DFT results

WMoS2Te2 (space group P-6m2), at 2 GPa by HSE06 (remark: doubtful: the step to a band edge, which was taken from another method's bands, may not hold here) => calculated smallest direct gap 0.664 eV
ordered In0.5Al0.5Sb (space group P-4m2) by HSE06 => calculated smallest direct gap 0.953 eV
ordered Hf0.5Zr0.5O2 (space group C2/m) by PBE => calculated smallest direct gap 3.722 eV
ordered GeS0.25Te0.75 (space group Pm) by HSE06@PBE (remark: doubtful: the step to a band edge, which was taken from another method's bands, may not hold here) => calculated smallest direct gap 0.469 eV
Ca2TiSnO6 (space group Pmm2) by HSE06 => calculated smallest direct gap 5.025 eV
AsSI (space group Pnma), +1% biaxial strain in the (001) plane by PBE0@PBE => calculated smallest direct gap 2.946 eV
C40 CrSi2, -1.2% uniaxial strain along [0001] by HSE06 => calculated smallest direct gap 1.603 eV [measured: unstrained CrSi2 (P6222): smallest direct gap = 0.67 eV (optical absorption)]
ScTaN2F2 (space group P-4m2) by GW (G0W0 from PBE) => calculated smallest direct gap 4.061 eV
Nb2HfMoS4Se4, two-dimensional (2D) nanosheet by HSEsol => calculated smallest direct gap 0.506 eV
Pb2HfTiO6 (space group Pmm2) by r2SCAN0 => calculated smallest direct gap 4.736 eV
SnGeN2 (space group Ima2) by PW91 => calculated smallest direct gap 1.517 eV
rocksalt RbBr by PBE0@PBE => calculated smallest direct gap 6.067 eV [measured: band gap = 7.2 eV (rock salt, mostly low-temperature values)]
LiInHf2O6 (space group Pmm2), at 3 GPa by HSE06@PBE => calculated smallest direct gap 3.944 eV
In2ClBr, sheet, +1% biaxial strain in its plane by PBEsol => calculated smallest direct gap 2.189 eV
Ga3PAsSb (space group Imm2), +1% biaxial strain in the (001) plane by HSE06@PBE => calculated smallest direct gap 0.962 eV
h-BN (space group P63/mmc), started as P63/mmc by GW (G0W0 from PBEsol) => calculated smallest direct gap 5.139 eV [measured: BN (hexagonal layered, P63/mmc): smallest direct gap = 6.36 eV (film, 300 K, photocurrent excitation spectroscopy)]